KCs2HS2O8 (C2/m, monoclinic)
functional: HSE06
cell volume per atom: 17.8 Å³/atom

B2Al2P3Sb (Cm)
functional: PBEsol
cell volume per atom: 17.4 Å³/atom

CH7N7O4 (Pc, monoclinic), -0.75% biaxial strain in the (001) plane
functional: r2SCAN+D3(BJ)
cell volume per atom: 8.9 Å³/atom
experiment: unstrained CH7N7O4 (Pc): volume 9.59 Å³/atom (293 K, diffraction)

gamma-CuTi
functional: HSE12s
cell volume per atom: 14.3 Å³/atom
experiment: volume 14.22 Å³/atom (diffraction)